- zinc-blende ZnSe, uniaxial [110] strain of +1%, laterally clamped: PET-OMat-S (machine-learned potential) strain energy 0.705 meV per atom, uniaxial normal stress (compression negative) 0.962 GPa
- trigonal ordered In0.5Al0.5N in P3m1, +1% biaxial strain parallel to (11-20): PBEsol V/N 13.1 Å^3/atom
- tetragonal Nb7Au in P4/mmm, external pressure of 8 GPa: PBEsol calculated VBM–CBM gap 0.00 eV
- tetragonal Al3BN2P2 in P-4m2: PBEsol V/N 12.8 Å^3/atom
- 3R-MoTe2 in R3m: r²SCAN+rVV10+SOC V/N 25.8 Å^3/atom [measured: MoTe2 (P63/mmc): volume = 24.96 Å³/atom (diffraction)]
- TiLi2 in P6/mmm: MACE-MPA-0 (machine-learned potential) formation energy 0.39 eV per atom
- SrCaAgAs in F-43m, on the lattice of SrCaAgSb: r2SCAN calculated lowest direct band-gap energy E_dir 0.244 eV
- orthorhombic Sr2IrNi2 in Immm: r2SCAN cell length a 4.306 angstrom, unit cell dimension b 5.162 angstrom, c-axis lattice parameter 9.376 angstrom, mass per unit volume 7.726 g/cc, average nearest-neighbour interatomic distance 2.699 angstrom
- rhombohedral InAl4P3As2 in R3m: PET-OMAD-S+D3(BJ) (machine-learned potential) shear modulus (VRH average) 36.10 GPa, aggregate Young's modulus Y (VRH) 93.79 GPa, elastic stiffness coefficient c11 134.2 GPa, elastic stiffness coefficient c12 54.69 GPa, elastic stiffness coefficient c13 44.35 GPa, elastic stiffness coefficient c33 144.6 GPa
- cubic Hf4O in Pm-3m: rev-vdW-DF2 (remark: without LO-TO splitting) highest phonon wavenumber at q = 0 (without LO–TO splitting) 458 cm-1
- tetragonal Cu2ZnI4 in P-42m: PBEsol bulk modulus 28 GPa
- monoclinic Li5AuO4 in C2/m: LC-ωPBE calculated lowest direct band-gap energy E_dir 9.388 eV
- monoclinic TaW2CN2 in C2, external pressure of 5 GPa: HSE06 V/N 10.2 Å^3/atom
- B3 ZnO, -1.2% axial strain in the [001] direction: LDA (remark: without LO-TO splitting) highest phonon wavenumber at q = 0 (without LO–TO splitting) 412 cm-1 [measured: unstrained ZnO (P63mc): highest zone-centre phonon = 551.7 cm⁻¹ (single crystal, 10 K, inelastic neutron scattering)]
- trigonal InAl3N2As2 in P3m1, external pressure of 20 GPa: HSE06 lowest zone-center optical phonon frequency (negative if imaginary) 18.84 cm-1
- trigonal Zr2SSeTe2 in P3m1: r²SCAN+rVV10 calculated VBM–CBM gap 0.00 eV
- tetragonal La2FeAlO6 in I4/m, +3% biaxial strain parallel to (001): PBEsol (remark: not the ground state; doubtful: two programs disagree under PBEsol) calculated VBM–CBM gap 0.14 eV
- tetragonal TiVC2 in P4/mmm: LDA V/N 9.1 Å^3/atom
- monoclinic YScC in P2/m, uniaxial [010] strain of +2.4%, laterally clamped: SCAN N(E) within ~0.2 eV of EF 0.782 states/eV per atom
- orthorhombic Hf2CN in Pmmn: LDA V/N 11.6 Å^3/atom
- tetragonal Mg2Sc2Pd in I4/mmm: r2SCAN N(E) within ~0.2 eV of EF 0.566 states/eV per atom
- ZrCoNiZn in F-43m: r2SCAN formation energy -0.26 eV per atom
- rhombohedral NaAg2ScCl6 in R-3, uniaxial [1-100] strain of +2%, laterally clamped: r2SCAN (remark: without LO-TO splitting) highest phonon wavenumber at q = 0 (without LO–TO splitting) 279 cm-1
- cubic MgScPtZn in F-43m: r²SCAN+rVV10 N(E) within ~0.2 eV of EF 0.484 states/eV per atom, ⟨vF⟩ 6.608 10⁵ m/s
- cubic SrLaCdIn in F-43m: HSE06 N(E) within ~0.2 eV of EF 0.465 states/eV per atom, ⟨vF⟩ 4.830 10⁵ m/s
- cubic MgHfF6 in Fm-3m: PBEsol static relative permittivity 5.2
- tetragonal Ti2GaSn in I-4m2: PET-OMat-S (machine-learned potential) bulk modulus 107 GPa
- monoclinic BaSr3Ge2Se8 in Pm: r2SCAN V/N 29.5 Å^3/atom
- orthorhombic AlCoRhNi in Pmmm: PBEsol V/N 11.9 Å^3/atom
- tetragonal KRbH2F4 in I422, external pressure of 2 GPa: LDA calculated VBM–CBM gap 7.19 eV
- orthorhombic SrMn2NAs in Cmcm: HSE06 (remark: doubtful: it relaxed to a cell whose proportions differ from the given one's by over 8%) CBM effective mass 0.69 m₀
- orthorhombic O in Cmcm: vdW-DF-cx V/N 11.8 Å^3/atom